First-principles data

Within PET-OMAD-S (machine-learned potential), Pb3SSeTe [C2/c] is found to have a volume of 29.2 Å³ per atom. Within DFT (r2SCAN), wurtzite BP is found to have a volume of 11.6 Å³ per atom. When BP (F-43m) is measured, the volume is 11.68 Å³/atom (diffraction). AgPd2Sc3 [P4/mmm] was studied in PET-MAD-S 1.6 (machine-learned potential), where its volume equals 18.6 Å³ per atom. Within rev-vdW-DF2, Hf3S4Se2SnTe2 [Cm] is found to have a volume of 25.8 Å³ per atom. Within DFT (r2SCAN), GeSi3Sn4 [P3m1] is found to have a volume of 27.5 Å³ per atom. Within rev-vdW-DF2, SbAs3Se6 [Pmc21] is found to have a volume of 25.2 Å³ per atom. Within DFT-PBEsol, Mn11FePt4Pd2Ni2 [I4mm] (remark: doubtful) is found to have a volume of 13.2 Å³ per atom. Within DFT-PBEsol, Al8In [I4/mmm] is found to have a volume of 17.3 Å³ per atom. Within r²SCAN+D3(BJ)-ATM, As4GaIn4Sb [Cm] is found to have a volume of 28.1 Å³ per atom. Pd2Ag7 [P-62m] was studied in EAM (force field), where its volume equals 16.7 Å³ per atom. Rh4Co [R-3m] was studied in PET-OMat-S (machine-learned potential), where its volume equals 13.5 Å³ per atom. Within MACE-MPA-0 (machine-learned potential), Al2As3In3P2 [Cm] is found to have a volume of 25.7 Å³ per atom. Within MACE-MPA-0 (machine-learned potential), AlCCrTi [P-6m2] is found to have a volume of 12.4 Å³ per atom. BiLuO4 [P2/c] was studied in SevenNet-l3i5 (machine-learned potential) (remark: doubtful), where its volume equals 12.9 Å³ per atom. Cd2PoSe [I-42d] was studied in DFT (r2SCAN), where its volume equals 33.3 Å³ per atom. InSe6TlZn3 [R3] was studied in BEEF-vdW, where its volume equals 27.5 Å³ per atom.